DFT results

| crystal | symmetry | case | method | remark | result | lab value |
|---|---|---|---|---|---|---|
| tetragonal MgTl₂Se₄ | P-42m | - | PBEsol | - | calculated band gap 0.2 eV | - |
| SnFe3Ge2 | P6/mmm | -1.5% uniaxial strain along [11-20] | SevenNet-l3i5 (machine-learned potential) | - | lowest optical phonon at the zone centre (negative if imaginary) 45.30 cm⁻¹ | - |
| tetragonal Ti₂NiH₂ | I4/mmm | - | HISS | doubtful: it relaxed to a cell whose proportions differ from the given one's by over 8% | density of states within about 0.2 eV of the Fermi level 0.384 states/eV per atom | - |
| tetragonal Ca₂MgNBi | P4/mmm | - | LDA | - | shear modulus (Hill average) 56.52 GPa; Young's modulus (Hill average) 133.7 GPa; elastic constant C11 144.3 GPa; elastic constant C12 18.90 GPa; elastic constant C13 42.36 GPa; elastic constant C33 138.2 GPa | - |
| LiCdSb | F-43m | - | r²SCAN | - | formation energy -0.5 eV per atom | - |
| rhombohedral Sr₂AgP | R-3m | - | r²SCAN | without LO-TO splitting | highest zone-center phonon frequency 215 cm⁻¹ | - |
| orthorhombic HgMg₃S₂Se₂ | Pmm2 | - | evGW@r²SCAN | - | calculated smallest direct gap 3.054 eV | - |
| L12 VIr₃ | - | - | LDA | - | volume 13 Å³ per atom | volume = 13.83 Å³/atom (diffraction) |
| tetragonal Na₂HgSiS₄ | I-42m | -1.5% [110] uniaxial strain | PBEsol | - | volume 24 Å³ per atom | - |
| tetragonal K₂AgSbO₄ | I-4 | under biaxial strain of -1% in the (001) plane | PBEsol | - | calculated band gap 0.6 eV | - |
| tetragonal HfPd₅Zn | P4/mmm | - | r²SCAN | - | volume 16 Å³ per atom | - |
| wolframite-type gallium tantalate | - | - | PBEsol | - | lowest optical phonon at the zone centre (negative if imaginary) 113.3 cm⁻¹ | - |